Calculated properties

crystal & symmetry & case & functional & mean atomic volume [A^3/atom] & experimental value \\
\hline
rock-salt CdTe & No. 225 & +1.5% biaxial strain in the (110) plane & DFT-r2SCAN & 28.6 & unstrained CdTe (F-43m): volume = 34.01 Å³/atom (diffraction) \\
Co2Ag2CuNi & No. 12 & - & PET-OMat-S (machine-learned potential) & 13.4 & - \\
Ti5In3 & No. 65 & - & r2SCAN+SOC & 18.6 & - \\
LaSiO & No. 166 & - & DFT-r2SCAN & 20.2 & - \\
Ga2Al2P3Sb & No. 8 & - & PBEsol+D3 & 22.0 & - \\
HfZrVS6 & P3m1 & - & rev-vdW-DF2 & 20.5 & - \\
YIrGe2 & No. 63 & at 3 GPa & PET-OMAD-S (machine-learned potential) & 18.5 & - \\
MnNiGe & No. 194 & - & SevenNet-l3i5 (machine-learned potential) & 12.5 & - \\